Simulation summary

HSE06+D3(BJ) gives Ti2N2BrI [Pmm2] (at the lattice parameters of Hf2N2BrI) a calculated smallest valence-to-conduction band gap at the same k-point of 0.802 eV.
HSEsol predicts that CH8N4O4Se [P-1] has a calculated smallest valence-to-conduction band gap at the same k-point of 5.969 eV.
HSE06 predicts that PbAg2SnS4 [I222] has a calculated smallest valence-to-conduction band gap at the same k-point of 1.646 eV.
AM05 gives In2Al4As5Sb [P3m1] (external pressure of 2 GPa) a calculated smallest valence-to-conduction band gap at the same k-point of 0.501 eV.
HSE06 predicts that CsKAu2Cl8 [C2] (applied [010]–[001] shear of +3%) has a calculated smallest valence-to-conduction band gap at the same k-point of 3.366 eV, an E_strain of 0.499 meV/atom and a shear stress σs of 0.164 GPa.
HSE06 predicts that Ga4Al2PSb5 [R3] (under biaxial strain of -1.5% in the (10-10) plane) has a calculated smallest valence-to-conduction band gap at the same k-point of 0.625 eV, an E_strain of 5.230 meV/atom and an average of the two in-plane principal stresses (tension taken as positive) of -1.928 GPa.
M08-SO gives C16H11N3 [P-1] (external pressure of 3 GPa) a calculated smallest valence-to-conduction band gap at the same k-point of 4.509 eV.
HSE06 predicts that cubic pyrochlore calcium pyrotantalate (under biaxial strain of -1% in the (001) plane) has a calculated smallest valence-to-conduction band gap at the same k-point of 3.764 eV, a hole effective mass (harmonic mean over directions) of 1.674 m₀, an E_strain of 2.902 meV/atom and an average of the two in-plane principal stresses (tension taken as positive) of -3.347 GPa.
MS0 predicts that Pb6MoW3O18 [R3] has a calculated smallest valence-to-conduction band gap at the same k-point of 2.882 eV.
HSE06+D3 gives ReMoVSe5Te [Cm] (applied [010]–[100] shear of +5.4%) a calculated smallest valence-to-conduction band gap at the same k-point of 1.354 eV, an E_strain of 5.266 meV/atom and a shear stress σs of 1.491 GPa.
HSE06 gives alpha-divanadium pentoxide (remark: doubtful: it relaxed to a cell whose proportions differ from the given one's by over 8%) a calculated smallest valence-to-conduction band gap at the same k-point of 4.024 eV. When V2O5 (Pmmn) is measured, the smallest direct gap is 2.3 eV (powder, diffuse reflectance).
HSE06 gives BTe [Fmm2] a calculated smallest valence-to-conduction band gap at the same k-point of 3.160 eV and a median photon energy of the optical transitions of 5.593 eV.